When the (001) surface of SrAgBi (space group P4/nmm, No. 129) is calculated with r²SCAN+rVV10, the electron work function is 2.40 eV.
We ran r²SCAN on the (211) surface of B2 NbRu (space group Pm-3m, No. 221) and found that its electron work function is 4.05 eV.
When the (101) surface of TiNiSi-type LaPdSn is calculated with r²SCAN+rVV10, the electron work function is 2.87 eV.
When the (0001) surface of CoSn-type PtTl is calculated with r²SCAN, the electron work function is 3.79 eV.
When the (010) surface of BaAg (space group Pnma, No. 62) is calculated with r²SCAN, the electron work function is 2.42 eV.
We ran GGA-PBE on the (211) surface of CsCl-type YAg and found that its electron work function is 3.17 eV.
As measured, Be (P63/mmc) has a work function of 4.98 eV. We ran r²SCAN on the (211) surface of bcc Be and found that its electron work function is 4.69 eV.
When the (0001) surface of LiPt (space group P63/mmc, No. 194) is calculated with GGA-PBE, the electron work function is 2.59 eV.
When the (011) surface of CaAg2 (space group Imma) is calculated with r²SCAN, the electron work function is 3.01 eV.
We ran r²SCAN on the (001) surface of Ca2Sc2Ru3H2 (space group I4/mmm, No. 139) and found that its electron work function is 2.46 eV.
When the (0001) surface of Hf2S (space group P63/mmc, No. 194) is calculated with r²SCAN+rVV10, the electron work function is 4.99 eV.
We ran r²SCAN on the (41-50) surface of Er3Pt4 (space group R-3, No. 148) and found that its electron work function is 3.59 eV.
We ran r²SCAN+rVV10 on the (001) surface of LaLuAs (space group I4/mmm) and found that its electron work function is 2.89 eV.
When the (100) surface of LiBaCoGe (space group P21/m, No. 11) (no spin) is calculated with GGA-PBE, the electron work function is 2.54 eV.
We ran r²SCAN on the (011) surface of AcThB2C2 (space group P2/m, No. 10) and found that its electron work function is 2.22 eV.
We ran r²SCAN on the (100) surface of Ba2AuAl (space group P21/m, No. 11) and found that its electron work function is 1.83 eV.
When the (131) surface of LaNiGe2 (space group Cmcm, No. 63) (no spin) is calculated with r²SCAN, the electron work function is 3.65 eV.
When the (210) surface of B2 HfRu is calculated with GGA-PBE, the electron work function is 3.82 eV.
When the (001) surface of SrPtP (space group P21/c, No. 14) is calculated with r²SCAN, the electron work function is 3.27 eV.
When the (001) surface of Pt2B2O (space group I4/mmm) is calculated with GGA-PBE, the electron work function is 7.39 eV.
When the (001) surface of NaHf3Pd4Pt (space group P4/nmm, No. 129) is calculated with r²SCAN+rVV10, the electron work function is 2.30 eV.
We ran r²SCAN+rVV10 on the (001) surface of HfPd (space group Pmma, No. 51) and found that its electron work function is 4.06 eV.
When the (211) surface of B2 YAl is calculated with r²SCAN+rVV10, the electron work function is 3.19 eV.
We ran r²SCAN+rVV10 on the (121) surface of Ba3PtO (space group Pnma) and found that its electron work function is 2.45 eV.